Calculated properties

Compound	Space group	System	Method	Remark	Result	measured
InSbF₆	#12	+1.5% shear, axes [100] and [010]	DD-RSH-CAM+SOC	doubtful: the cells may differ in a second way, such as a distortion that only some of them made, so their differences needn't come from the stated change	computed band gap 6.55 eV	-
2H-niobium(IV) sulfide	-	+4.5% shear, axes [11̄00] and [0001]	HSE06+D3(BJ)	-	computed band gap 0.00 eV	unstrained NbS2 (P63/mmc): band gap = 0 eV (a metal, no gap)
Mo3Cr	Immm	-	WC	-	density of states within about 0.2 eV of the Fermi energy 0.698 states/eV per atom; ⟨vF⟩ 5.848 10⁵ m/s	-
WRu₂Ge	#123	-	PBEsol	-	bulk modulus B0 287 GPa	-
ScZrCo₄	#216	-	PBEsol	-	bulk modulus B0 195 GPa	-
ScAuAg	#107	-	r2SCAN	-	length of lattice vector a 3.539 angstrom; unit-cell edge length c 8.813 angstrom; crystal density 10.53 g cm⁻³; mean distance to the closest neighbouring atom 2.871 angstrom; shortest Au–neighbor distance in the first coordination shell 2.861 angstrom; maximum first-shell Au–neighbour separation r_max 3.020 angstrom	-
Ge₂TeSe₄S₂	#5	cell parameters taken from Sn₂TeSe₄S₂	r2SCAN	-	computed minimum vertical band gap 0.975 eV	-
Ba₃As₃P₃N₈O₆	#1	-	PBEsol	doubtful: the cell isn't fully relaxed	relative permittivity εr (electronic contribution, averaged over directions) 4.125; polarization-averaged long-wavelength refractive index 2.031	-